DFT results

* GaZr2C (P6_3/mmc): r2SCAN elongation of the Wulff shape 1.2, ECS flatness 1, fractional area of the dominant set of symmetry-equivalent faces on the Wulff polyhedron 41 %, mean surface energy of the equilibrium morphology 1.88 J/m², formation energy of a 5 nm nanoparticle -0.576 eV per atom, equilibrium crystal shape (ECS) sphericity Ψ 0.94
* Cu2PdHf (Pmmn), (001) slab: r2SCAN E_vac − EF 4.47 eV
* Y3Ge5 (Fdd2): r2SCAN lowest principal value of ρe-ph at 300 K from the r2SCAN functional 67.95 μΩ cm, ratio of the largest to the smallest principal resistivity calculated with r2SCAN 4.28, electrical resistivity due to phonon scattering at 77 K, calculated with Ziman's formula and the r2SCAN functional 23.54 μΩ cm, phonon-limited (1/ρ)(dρ/dT) at T = 300 K from r2SCAN 0.350 % per K, Drude relaxation time at 300 K (r2SCAN) 5.7 fs, unscreened plasma frequency ωp from the r²SCAN functional 2.65 eV
* TiAsH (P-6m2): r²SCAN+rVV10 cell volume per atom 11.6 Å^3/atom
* GeSeS (P21/c): HSE06+D3 cell volume per atom 26.7 Å^3/atom
* BiO2 (C2/c): optB86b-vdW cell volume per atom 14.3 Å^3/atom; vs expt.: volume 13.98 Å³/atom (diffraction)
* Zn2Zr3O (P4_132), (211) slab: r2SCAN surface energy per unit area 1.75 J/m²
* CuGeAsTe (R3m), neutral missing germanium atom, germanium-rich environment: r²SCAN+rVV10 defect formation energy 0.75 eV
* auricupride (AuCu3), (111) slab: the study of adsorption in HSE06+D4 (starting from r²SCAN's structures) S adsorption energy (HSE06+D4) -1.32 eV
* Mg3SbN (Pm-3m): r2SCAN heat of formation -0.76 eV per atom
* Na2Ba6Nb2O9(PO4)2 (P-3m1): HSE06 heat of formation -2.88 eV per atom
* ordered Ta0.5Nb0.5 (Cmmm), (010) slab: r2SCAN E_vac − EF 4.70 eV
* GdBiSe3 (R3m): r²SCAN+rVV10 interlayer sliding barrier 2.07 meV Å⁻², sliding energy barrier (higher value if there are two interlayer gaps) 2.07 meV Å⁻²
* SnAl4Sb2Te (I-42m), (101) slab: r²SCAN+rVV10 surface energy per unit area 0.82 J/m²
* CoFe6Ge (I4/mmm): r2SCAN heat of formation -0.07 eV per atom
* hexagonal GeSb2Te4: r²SCAN+rVV10 net magnetic moment μ 0.00 μB/atom